DFT results

compound, space group, system, method, remark, result, expt.
Cu2ZnSiS4, Pc, +1% uniaxial strain along [100], r2SCAN, -, "energy relative to the unstrained cell 0.838 meV/atom; uniaxial stress, positive in tension 1.496 GPa", -
MgHg2Zn5Se8, P3m1, -, PET-OMAD-S+D3(BJ) (machine-learned potential), -, shear modulus (Hill average) 20.47 GPa; Young's modulus (Hill average) 55.22 GPa; elastic constant C11 87.15 GPa; elastic constant C12 48.82 GPa; elastic constant C13 42.12 GPa; elastic constant C33 107.6 GPa, -
InGaSTe, Pm, (001) in-plane biaxial strain of +1%, HSE06, -, theoretical smallest direct gap 1.823 eV, -
ordered SrSe0.75S0.25, Pm-3m, -, PBEsol, -, bulk modulus 47 GPa, -
ZrPtS3Te, P3m1, -, LDA, -, formation energy -1.12 eV per atom, -
Nb2WCN2, Amm2, -, HSE06, -, elastic Debye temperature 735.0 K, -
Co3PtSi8, Pm-3m, -, r2SCAN, -, formation energy -0.42 eV per atom, -
TiW4, R-3m, -, LDA, -, density of states within about 0.2 eV of the Fermi level 0.416 states/eV per atom, -
NbW3, Immm, under an applied pressure of 4 GPa, LDA, -, density of states within about 0.2 eV of the Fermi level 0.398 states/eV per atom; mean Fermi velocity 7.836 10⁵ m/s, -
CsO2Cl, Cmcm, -, LDA, -, volume 20.8 Å³ per atom, -
Ag2Cu3Al2, C2/m, -3% [001] uniaxial strain, r2SCAN, -, lowest optical phonon at the zone centre (negative if imaginary) 82.25 cm⁻¹, -
PdAuZn, I4mm, (001) in-plane biaxial strain of +1.5%, PBEsol, without LO-TO splitting, highest zone-center phonon 200 cm⁻¹, -
Ni5CuAl4, P4/mmm, -, PET-OMat-S (machine-learned potential), -, bulk modulus 161 GPa, -
Sc2ZrPdPt2, C2/c, "+2% biaxial strain parallel to (001), zero out-of-plane strain", SevenNet-0 (machine-learned potential), -, lowest optical phonon at the zone centre (negative if imaginary) -40.32 cm⁻¹, -
MgVBr4, P2/m, -, LDA, -, largest spin moment on one atom 2.527 μB, -
Y2IrCuC, P4/mmm, -, PBEsol, -, lowest optical phonon at the zone centre (negative if imaginary) 17.36 cm⁻¹, -
Ag2Pb2Se3, C2/m, -, BLYP, doubtful: it relaxed to a cell whose proportions differ from the given one's by over 8%, theoretical band gap 0.70 eV, -
A15 V3Pt, -, (001) in-plane biaxial strain of +0.8%, MEAM (force field), -, volume 14.1 Å³ per atom, unstrained V3Pt (Pm-3n): volume 13.95 Å³/atom (diffraction)
Mn4Pt4BiSb3, P-43m, -, TM, -, density of states within about 0.4 eV of the Fermi level 0.297 states/eV per atom; spin polarisation near the Fermi level 57.42 %; largest spin moment on one atom 3.917 μB, -
PbHgSeTe, Cm, -, HSE06, -, formation energy -0.34 eV per atom, -
anatase HfO2, -, +1% [001] uniaxial strain, BEEF-vdW, -, "energy relative to the unstrained cell 0.535 meV/atom; uniaxial stress, positive in tension 1.356 GPa", -
huanzalaite (MgWO4), -, (001) in-plane biaxial strain of +0.8%, PBEsol, -, volume 11.1 Å³ per atom, unstrained MgWO4 (P2/c): volume 10.98 Å³/atom (diffraction)
Au3AlRh2S6, C2/m, -, r2SCAN, -, mean electronic relative permittivity 10.22; long-wavelength refractive index (mean over directions) 3.197, -
In4AlAs3Sb2, Cm, -, PET-OMat-S (machine-learned potential), -, formation energy -0.20 eV per atom, -
ordered Sn0.25Ge0.75Se, P3m1, -, BEEF-vdW, doubtful: it relaxed to a cell whose proportions differ from the given one's by over 8%, theoretical band gap 0.57 eV, -
Ni2AuSi, P4/mmm, -, OFR2, -, volume 12.3 Å³ per atom, -
ordered Mg0.5Zn0.5S, R3m, (0001) in-plane biaxial strain of -3%, PET-OMat-S (machine-learned potential), -, "energy relative to the unstrained cell 14.95 meV/atom; mean in-plane stress, positive in tension -3.838 GPa", -
Rb3ZnF6, P-1, fixed K3ZnF6 cell, r2SCAN, without LO-TO splitting, highest zone-center phonon 500 cm⁻¹, -
ZnO, -, -, BLYP, without LO-TO splitting, highest zone-center phonon 513 cm⁻¹, "highest zone-centre phonon 552 cm⁻¹ (the silent B1 mode, at 10 K, by inelastic neutron scattering, on a single crystal)"
MgRuGe2O6, C2/m, fixed MgRuPb2O6 cell, LDA, -, density of states within about 0.2 eV of the Fermi level 0.483 states/eV per atom; largest spin moment on one atom 0.001 μB, -
TiMoSi4C6, Pmm2, -, PBEsol, -, bulk modulus 214 GPa, -
Ti2RuMoC4, P2/m, -, PET-MAD-S 1.6 (machine-learned potential), -, lowest optical phonon at the zone centre (negative if imaginary) -136.8 cm⁻¹, -